Within r²SCAN+rVV10, TaS4I (C2/c) is found to have a mean atomic volume of 26 A^3/atom. Within r²SCAN+rVV10, K2YbMgAs2 (P-4m2) is found to have a mean atomic volume of 29 A^3/atom. orthorhombic Rb4U3O10 (Cmmm, orthorhombic) was studied in r²SCAN+U, where its mean atomic volume equals 17 A^3/atom. Ni6SiAs (P4/mmm) was studied in r2SCAN, where its mean atomic volume equals 11 A^3/atom. Within r2SCAN, Li2SmGdF8 (I-4) is found to have a mean atomic volume of 12 A^3/atom. orthorhombic SrAg2Al10 (Fmmm, orthorhombic) was studied in r2SCAN, where its mean atomic volume equals 18 A^3/atom. rhombohedral Gd2PtAl6Si4 (R-3m, rhombohedral) was studied in r2SCAN, where its mean atomic volume equals 20 A^3/atom. As measured, Gd2PtAl6Si4 (R-3m) has a volume of 19.64 Å³/atom (293 K, diffraction). Within r2SCAN, orthorhombic TiNb3B4 (Pmm2, orthorhombic) is found to have a mean atomic volume of 11 A^3/atom.